{"formula": "BaZrNbSe5", "sg": "P-6", "xc": "r2SCAN meta-GGA", "V/N [A^3/atom]": 29.3}
{"formula": "Ti3SiO6", "sg": "Pca21", "xc": "r²SCAN+U", "calculated direct band gap [eV]": 1.16}
{"formula": "CuMn2InO4", "sg": "P-3m1", "xc": "r²SCAN+U", "ΔEf [eV/atom]": -1.70}
{"formula": "VWFe6", "sg": "P-6m2", "case": "double counting: fixed, bands: r2scan, kelvin: 600", "xc": "r²SCAN+DMFT at 600 K with a fixed double counting, paramagnetic", "DMFT-calculated electronic gap of the paramagnet [eV]": 0.0, "maximum persistent local magnetic moment along one axis in the paramagnetic state (DMFT) [μ_B]": 0.83, "max. local √⟨m_z²⟩ (DMFT) [μ_B]": 1.96}
{"formula": "Fe3O2F5", "sg": "P21/c", "xc": "r²SCAN+U", "mass density [g/cm^3]": 4.21, "formation energy with respect to competing phases [meV/atom]": 33}
{"formula": "zinc-blende BP", "experimental value": "BP (F-43m): smallest direct gap 4.25 eV (film, photo- and electroreflectance)", "xc": "HSE06 hybrid DFT", "calculated direct band gap [eV]": 4.34}
{"formula": "ordered W0.5Mo0.5OCl2", "sg": "C2/m", "xc": "r²SCAN+U+rVV10", "shear modulus G [GPa]": 28, "elastic modulus (E) [GPa]": 69}
{"formula": "MnPtO3", "sg": "R3c", "xc": "r²SCAN+U", "compression modulus [GPa]": 197}
{"formula": "KSrAs", "sg": "P4/nmm", "xc": "r2SCAN meta-GGA", "shear modulus G [GPa]": 6, "elastic modulus (E) [GPa]": 15}
{"formula": "FeCoGe4", "sg": "P4/nbm", "case": "double counting: fixed, kelvin: 600", "xc": "r²SCAN+DMFT at 600 K with a fixed double counting, paramagnetic", "DMFT-calculated electronic gap of the paramagnet [eV]": 0.0, "m*/m_band (DMFT)": 1.47, "maximum persistent local magnetic moment along one axis in the paramagnetic state (DMFT) [μ_B]": 0.56}
{"formula": "hexagonal W2N3", "xc": "r2SCAN meta-GGA", "V/N [A^3/atom]": 11.2}
{"formula": "In5SnBi3", "sg": "P-43m", "case": "(110) face", "xc": "r²SCAN+rVV10", "surface energy γ [J m-2]": 0.47}
{"formula": "AgCrVO4", "sg": "P-1", "xc": "r²SCAN+U", "V/N [A^3/atom]": 13.7}
{"formula": "NiHfSe4", "sg": "P-3m1", "xc": "r²SCAN+rVV10", "mass density [g/cm^3]": 6.99, "formation energy with respect to competing phases [meV/atom]": 49, "cohesive energy (E_coh) [eV/atom]": 4.63, "D(EF) [per eV per atom]": 0.20}
{"formula": "NaZrON", "sg": "Pmmn", "xc": "r²SCAN+rVV10", "V/N [A^3/atom]": 12.3}
{"formula": "Mn12As3NTe6", "sg": "Cm", "xc": "r²SCAN+rVV10", "mass density [g/cm^3]": 5.50, "cohesive energy (E_coh) [eV/atom]": 3.66}